Simulation summary

PtCo$_{3}$Ge$_{2}$Si$_{2}$ (No. 38); GGA-PBE; volumetric mass density 9.191 g/cm^3; average nearest-neighbor distance ⟨d$_{NN}$⟩ 2.403 Å; cell parameter a 3.521 Å; lattice constant b 5.921 Å; c-axis lattice parameter 9.936 Å; average first-shell bond length around the Co site 2.562 Å
Ta$_{5}$Ge$_{3}$ (No. 140), biaxial ε$_{∥}$ = -1%, (001) plane; r²SCAN; strain along the (001) plane normal 0.830 %
Al$_{7}$GaN$_{4}$P$_{4}$ (No. 6), +3% shear, axes [010] and [001]; GGA-PBEsol; average nearest-neighbor distance ⟨d$_{NN}$⟩ 2.048 Å; shortest N–neighbor distance in the first coordination shell 1.923 Å; longest N bond length in the first coordination shell 2.137 Å
Zn$_{4}$Si$_{3}$GeN$_{8}$ (No. 1); PBE0@PBE; calculated band gap 5.3 eV
GeSi$_{2}$O$_{6}$ (No. 21), (001) biaxial strain, ε$_{∥}$ = +1.6%, ε$_{⊥}$ = 0; rigid-ion Morse (force field); strain energy 6.254 meV per atom; half-trace of the in-plane stress tensor (compression negative) 4.099 GPa
GeF$_{2}$ (No. 19); PET-MAD-S 1.6 (machine-learned potential); cell volume per atom 17 A^3/atom; vs observed: volume 16.73 Å³/atom (diffraction)
TaNbN$_{2}$ (No. 6), (001) biaxial strain, ε$_{∥}$ = +2%, ε$_{⊥}$ = 0; PET-OMAD-S (machine-learned potential); strain energy 19.56 meV per atom; half-trace of the in-plane stress tensor (compression negative) 14.12 GPa
DyFePt$_{4}$ (No. 187); GGA-PBEsol; E$_{form}$ -0.5 eV atom⁻¹
Li$_{2}$Mg$_{4}$CoAu (No. 166), +1.2% uniaxial strain parallel to [0001]; MACE-MPA-0 (machine-learned potential); strain energy 0.679 meV per atom; uniaxial stress (tension positive) 1.057 GPa
Bi$_{2}$LuAlO$_{6}$ (No. 123), lattice parameters set to Bi$_{2}$ScAlO$_{6}$ values; r²SCAN; calculated band gap 0.0 eV
HfMoN2 (P-3m1); SevenNet-l3i5 (machine-learned potential); Hill-averaged shear modulus G$_{H}$ 97.69 GPa; E$_{Hill}$ 268.1 GPa; single-crystal elastic constant C11 441.1 GPa; single-crystal elastic constant C12 260.7 GPa; single-crystal elastic constant C13 292.9 GPa; single-crystal elastic constant C33 633.5 GPa
BaFe2HfO6 (R3); PBE+U; net magnetic moment μ 0.0 μ_B/atom
NiAs-type CrSb, at 15 GPa; MACE-MPA-0 (machine-learned potential); wavenumber of the lowest-lying optical phonon at the Brillouin zone centre (negative if imaginary) 162.9 cm^-1
CsKF$_{2}$ (No. 123); GGA-PBE; single-crystal elastic constant C33 47.29 GPa; single-crystal elastic constant C44 9.39 GPa
1T-HfS$_{2}$; PBE+D3(BJ); static dielectric constant ε$_{0}$ 30; vs observed: static permittivity 20.5 (CdI2 type, in the basal plane, 298 K, from oscillator fit to reflectance, infrared reflectance)
CdHgBe$_{3}$Se$_{5}$ (No. 44); PET-MAD-S 1.6 (machine-learned potential); E$_{form}$ -0.7 eV atom⁻¹